DFT results

Task: estimate the PBEsol result for MoRhAl₂ (P4/mmm, #123).
Answer: elastic stiffness constant C13 141.4 GPa, elastic stiffness constant C33 317.7 GPa, elastic stiffness constant C44 118.3 GPa, direction-averaged Drude plasma frequency 6.257 eV, basal-plane Drude plasma energy ħω_p 5.692 eV and intraband plasma energy for polarisation parallel to the c axis 7.256 eV

Q: What does PBEsol give for wurtzite zinc oxide (-1.6% biaxial strain in the (0001) plane)?
A: The wavenumber of the lowest-lying optical phonon at the Brillouin zone centre (negative if imaginary) is 83.02 cm⁻¹, the directionally averaged lattice thermal conductivity κL at 300 K is 46.15 W/m-K, the lattice thermal conductivity perpendicular to the c axis at 300 K is 42.43 W/m-K, the phonon thermal conductivity along the c-axis at 300 K is 53.58 W/m-K and the direction-averaged lattice contribution to the thermal conductivity at 300 K with every element isotopically pure is 51.58 W/m-K.
When unstrained ZnO (P63mc) is measured, the thermal conductivity is 60 W/(m K) (300 K) and the thermal conductivity is 54 W/(m K) (single crystal, along c, 300 K). When unstrained ZnO (wurtzite, P63mc) is measured, the thermal conductivity is 60 W/(m K) (in the basal plane).